Calculated properties

Calculations on rhombohedral Cr3VSi4 (space group R3, No. 146) with PET-OMat-S (machine-learned potential) yield an elastic constant C44 of 103.5 GPa.
With SevenNet-0 (machine-learned potential), we obtain for rhombohedral Al3BiO6 (space group R3, No. 146) an elastic constant C44 of 70.85 GPa, a Poisson's ratio (Hill average) of 0.276, a longitudinal speed of sound in a polycrystal of 6.561 km/s, a transverse speed of sound in a polycrystal of 3.650 km/s and an elastic Debye temperature of 558.5 K.
With PET-MAD-S 1.6 (machine-learned potential), we obtain for tetragonal germanium(IV) oxide (space group P4_12_12, No. 92) an elastic constant C44 of 46.34 GPa.
Calculations on TaW2 (space group I4/mmm) with PET-OMAD-S (machine-learned potential) yield an elastic constant C44 of 99.23 GPa, a Poisson's ratio (Hill average) of 0.332, a longitudinal speed of sound in a polycrystal of 4.497 km/s, a transverse speed of sound in a polycrystal of 2.254 km/s and an elastic Debye temperature of 296.9 K.
Calculations on WZ indium monoarsenide with DFT (LDA) (remark: doubtful) yield an elastic constant C44 of 21.67 GPa, a Poisson's ratio (Hill average) of 0.315, a Vickers hardness (empirical estimate) of 3.848 GPa, a longitudinal speed of sound in a polycrystal of 4.051 km/s, a transverse speed of sound in a polycrystal of 2.108 km/s and an elastic Debye temperature of 232.7 K. In experiments on InAs (F-43m), the Poisson's ratio is 0.282 (isotropic average of measured elastic constants), the longitudinal speed of sound is 4.2 km/s, the transverse speed of sound is 2.35 km/s and the Debye temperature is 249 K (bulk value). In experiments on InAs (sphalerite, F-43m), the Vickers hardness is 3.3 GPa.
Calculations on tetragonal SrHgN (space group P4_2/mmc, No. 131) with PET-MAD-S 1.6 (machine-learned potential) yield an elastic constant C44 of 17.07 GPa, a Poisson's ratio (Hill average) of 0.299, a longitudinal speed of sound in a polycrystal of 3.465 km/s, a transverse speed of sound in a polycrystal of 1.856 km/s and an elastic Debye temperature of 222.0 K.
Calculations on tetragonal Tl2Te5 (space group I4/m, No. 87) with DFT (PBEsol) yield an elastic constant C44 of 2.95 GPa and a Poisson's ratio (Hill average) of 0.310.
Calculations on fct PtCo with MACE-MPA-0 (machine-learned potential) yield an elastic constant C44 of 136.8 GPa, a Poisson's ratio (Hill average) of 0.296, a longitudinal speed of sound in a polycrystal of 4.979 km/s, a transverse speed of sound in a polycrystal of 2.679 km/s and an elastic Debye temperature of 373.7 K.
Calculations on tetragonal NiCoFe2 (space group P4/mmm, No. 123) with MACE-MPA-0 (machine-learned potential) yield an elastic constant C44 of 126.3 GPa.
With GFN1-xTB (tight binding), we obtain for tetragonal Al6P5As (space group P-4m2, No. 115) an elastic constant C44 of 47.07 GPa.
With MACE-MPA-0 (machine-learned potential), we obtain for trigonal CoCd2MgO4 (space group P3m1, No. 156) (remark: not the ground state) an elastic constant C44 of 18.47 GPa.
With SevenNet-l3i5 (machine-learned potential), we obtain for Pb2ZrHfO6 (space group P4/mmm) an elastic constant C44 of 62.19 GPa.
With DFT (r2SCAN), we obtain for Mo3InS3 (space group P63/m) an elastic constant C44 of 15.42 GPa, a Poisson's ratio (Hill average) of 0.289, a longitudinal speed of sound in a polycrystal of 3.442 km/s, a transverse speed of sound in a polycrystal of 1.874 km/s and an elastic Debye temperature of 226.2 K.
Calculations on B1 titanium(IV) carbide with AM05 yield an elastic constant C44 of 171.5 GPa, a Poisson's ratio (Hill average) of 0.216, a longitudinal speed of sound in a polycrystal of 10.20 km/s, a transverse speed of sound in a polycrystal of 6.142 km/s and an elastic Debye temperature of 942.3 K. Measurements on it find a C44 of 178 GPa (halite, single crystal), a Poisson's ratio of 0.19 (ceramic, 298 K, hot-pressed, pulse echo overlap), a longitudinal speed of sound of 10.03 km/s (298 K), a transverse speed of sound of 6.1 km/s (ceramic, 96% dense, pulse-echo ultrasonic) and a Debye temperature of 923 K.
Calculations on ZnSiN2 (space group R3m) with PET-MAD-S 1.6 (machine-learned potential) yield an elastic constant C44 of 83.63 GPa.
Calculations on cubic MgSrGe (space group F-43m, No. 216) (at the lattice parameters of CaMgGe) with DFT (PBEsol) yield an elastic constant C44 of 18.63 GPa, a Poisson's ratio (Hill average) of 0.312, a longitudinal speed of sound in a polycrystal of 4.826 km/s, a transverse speed of sound in a polycrystal of 2.525 km/s and an elastic Debye temperature of 286.4 K.
With SevenNet-0 (machine-learned potential), we obtain for Ga2Al3As5 (space group R3m) an elastic constant C44 of 27.72 GPa, a Poisson's ratio (Hill average) of 0.292, a Vickers hardness (empirical estimate) of 4.688 GPa, a longitudinal speed of sound in a polycrystal of 5.026 km/s, a transverse speed of sound in a polycrystal of 2.724 km/s and an elastic Debye temperature of 315.4 K.
With PET-OMat-S (machine-learned potential), we obtain for trigonal TiTaSi (space group P3_212, No. 153) an elastic constant C44 of 71.16 GPa, a Poisson's ratio (Hill average) of 0.281, a longitudinal speed of sound in a polycrystal of 5.596 km/s, a transverse speed of sound in a polycrystal of 3.086 km/s and an elastic Debye temperature of 406.0 K.
Calculations on beta-tritin tetranitride (space group P6_3/m, No. 176) with PET-MAD-S 1.6 (machine-learned potential) yield an elastic constant C44 of 30.93 GPa, a Poisson's ratio (Hill average) of 0.371, a Vickers hardness (empirical estimate) of 4.937 GPa, a longitudinal speed of sound in a polycrystal of 5.234 km/s, a transverse speed of sound in a polycrystal of 2.367 km/s and an elastic Debye temperature of 310.6 K. In experiments on Sn3N4 (Fd-3m), the Vickers hardness is 11 GPa (load 1 N).
With SevenNet-0 (machine-learned potential), we obtain for B4 magnesium monoxide (at the lattice parameters of ZnO) an elastic constant C44 of 45.00 GPa, a Poisson's ratio (Hill average) of 0.311, a longitudinal speed of sound in a polycrystal of 7.832 km/s, a transverse speed of sound in a polycrystal of 4.105 km/s and an elastic Debye temperature of 590.4 K. As measured, unstrained MgO (Fm-3m) has a Poisson's ratio of 0.18 (295 K, Voigt-Reuss-Hill average of measured elastic constants) and a transverse speed of sound of 6.04 km/s (isotropic average). As measured, unstrained MgO (periclase, Fm-3m) has a Debye temperature of 946 K (single crystal). As measured, unstrained MgO (rock salt, Fm-3m) has a longitudinal speed of sound of 9.708 km/s (298 K, Hill average of single-crystal elastic constants, ultrasonic pulse).
With MACE-MPA-0 (machine-learned potential), we obtain for hexagonal Zn3K2N2Te (space group P6/mmm, No. 191) an elastic constant C44 of 6.59 GPa.
Calculations on tetragonal AlCu2Ni2 (space group I4/mmm, No. 139) with SevenNet-l3i5 (machine-learned potential) (remark: doubtful: it relaxed to a cell whose proportions differ from the given one's by over 8%) yield an elastic constant C44 of 91.46 GPa and a Poisson's ratio (Hill average) of 0.368.
With DFT (r2SCAN), we obtain for cubic Mg3Lu (space group Pm-3m, No. 221) an elastic constant C44 of 44.93 GPa and a Poisson's ratio (Hill average) of 0.354.
Calculations on tetragonal Ga6PdNa (space group P4/mmm, No. 123) with MACE-MPA-0 (machine-learned potential) yield an elastic constant C44 of 17.19 GPa, a Poisson's ratio (Hill average) of 0.355, a longitudinal speed of sound in a polycrystal of 3.525 km/s, a transverse speed of sound in a polycrystal of 1.671 km/s and an elastic Debye temperature of 206.5 K.
With EAM (force field), we obtain for trigonal Ni3Co5Fe2 (space group P3m1, No. 156) an elastic constant C44 of 53.13 GPa, a Poisson's ratio (Hill average) of 0.340, a longitudinal speed of sound in a polycrystal of 5.319 km/s, a transverse speed of sound in a polycrystal of 2.618 km/s and an elastic Debye temperature of 392.1 K.
Calculations on trigonal TlKCl2 (space group P-3m1, No. 164) (at the lattice parameters of KTlBr2) with MACE-MPA-0 (machine-learned potential) yield an elastic constant C44 of 6.08 GPa, a Poisson's ratio (Hill average) of 0.292, a longitudinal speed of sound in a polycrystal of 2.691 km/s, a transverse speed of sound in a polycrystal of 1.460 km/s and an elastic Debye temperature of 144.1 K.
Calculations on Os4GeSi3 (space group R3) with SevenNet-l3i5 (machine-learned potential) yield an elastic constant C44 of 52.08 GPa, a Poisson's ratio (Hill average) of 0.338, a longitudinal speed of sound in a polycrystal of 4.209 km/s, a transverse speed of sound in a polycrystal of 2.082 km/s and an elastic Debye temperature of 288.9 K.
Calculations on rhombohedral Ga2Sc2YN5 (space group R3m, No. 160) with PET-OMat-S (machine-learned potential) yield an elastic constant C44 of 59.69 GPa, a Poisson's ratio (Hill average) of 0.346, a longitudinal speed of sound in a polycrystal of 6.844 km/s, a transverse speed of sound in a polycrystal of 3.320 km/s and an elastic Debye temperature of 492.9 K.
Calculations on rhombohedral ScInO3 (space group R32, No. 155) with SevenNet-l3i5 (machine-learned potential) yield an elastic constant C44 of 65.43 GPa, a Poisson's ratio (Hill average) of 0.326, a longitudinal speed of sound in a polycrystal of 6.752 km/s, a transverse speed of sound in a polycrystal of 3.434 km/s and an elastic Debye temperature of 492.0 K.
With SevenNet-l3i5 (machine-learned potential), we obtain for CdTa2O6 (space group P42/mnm) an elastic constant C44 of 53.07 GPa, a Poisson's ratio (Hill average) of 0.332, a longitudinal speed of sound in a polycrystal of 5.813 km/s, a transverse speed of sound in a polycrystal of 2.915 km/s and an elastic Debye temperature of 416.0 K.
Calculations on hexagonal Sn3Al3Zr10 (space group P-62m, No. 189) with SevenNet-0 (machine-learned potential) yield an elastic constant C44 of 29.51 GPa, a Poisson's ratio (Hill average) of 0.354, a longitudinal speed of sound in a polycrystal of 4.670 km/s, a transverse speed of sound in a polycrystal of 2.220 km/s and an elastic Debye temperature of 264.6 K.
With MACE-MPA-0 (machine-learned potential), we obtain for trigonal PbGeSi (space group P3m1, No. 156) an elastic constant C44 of 12.14 GPa.